Calculated properties

Formula, Symmetry, Functional, Result, experiment
hexagonal lithium chloride, "P6₃mc, no. 186", HSE06+D3, computed least direct gap 7.56 eV; density 1.82 g/cm³; energy above competing phases 24 meV/atom, "LiCl (NaCl structure, Fm-3m): band gap = 9.5 eV (approximate value); LiCl (rock-salt, Fm-3m): density = 2.068 g/cm³ (298 K)"
tetragonal YBi₂O₄I, "P4/mmm, no. 123", r²SCAN+rVV10, computed least direct gap 2.31 eV, -
SbSiTe3, R-3, hybrid DFT (HSE06), computed least direct gap 1.33 eV; computed band gap with spin-orbit coupling 0.96 eV; density 5.07 g/cm³; energy above competing phases -11 meV/atom, "band gap = 0.6 eV (powder, optical absorption edge)"
double perovskite Sr₂CaTeO₆, -, hybrid DFT (HSE06), computed least direct gap 5.57 eV, -
orthorhombic BCTSe, "Ama2, no. 40", hybrid DFT (HSE06), computed least direct gap 1.56 eV; computed band gap with spin-orbit coupling 1.49 eV, "band gap = 1.72 eV (orthorhombic), band gap = 1.72 eV (powder)"
monoclinic LiSbO₂, "C2/c, no. 15", rev-vdW-DF2, computed least direct gap 2.16 eV, -
tetragonal ordered Mg₀.₂₅Cd₀.₂₅Zn₀.₅O, "I-42m, no. 121", hybrid DFT (HSE06), computed least direct gap 2.48 eV; computed band gap with spin-orbit coupling 2.48 eV, -
triclinic potassium dimolybdate, "P-1, no. 2", hybrid DFT (HSE06), computed least direct gap 4.78 eV, -
tetragonal tricadmium silicate, "P4/nmm, no. 129", hybrid DFT (HSE06), computed least direct gap 2.55 eV, -
tetragonal ordered Mg₀.₅Zn₀.₅SnAs₂, "I-4, no. 82", r²SCAN+rVV10, computed least direct gap 0.63 eV; computed band gap with spin-orbit coupling 0.55 eV, -
triclinic Li₅Nb₆O₁₈, "P1, no. 1", hybrid DFT (HSE06), computed least direct gap 4.42 eV; computed band gap with spin-orbit coupling 4.39 eV; density 4.57 g/cm³; energy above competing phases 40 meV/atom, -
monoclinic Mg₃TeSe₂, "Cc, no. 9", hybrid DFT (HSE06), computed least direct gap 3.26 eV; computed band gap with spin-orbit coupling 3.09 eV, -
Ruddlesden-Popper Sr₃Fe₂O₆, "I4/mmm, no. 139", hybrid DFT (HSE06), computed least direct gap 3.58 eV, -
triclinic Hf₃SnO₈, "P1, no. 1", hybrid DFT (HSE06), computed least direct gap 5.37 eV; computed band gap with spin-orbit coupling 5.35 eV, -
ZnAlSbTe, R3m, r²SCANh, computed least direct gap 2.15 eV; computed band gap with spin-orbit coupling 1.92 eV; density 4.91 g/cm³; energy above competing phases 11 meV/atom, -
orthorhombic barium titanium oxide, -, hybrid DFT (HSE06), computed least direct gap 4.19 eV, "BaTiO3 (P4mm): smallest direct gap = 3.05 eV (298 K, optical absorption)"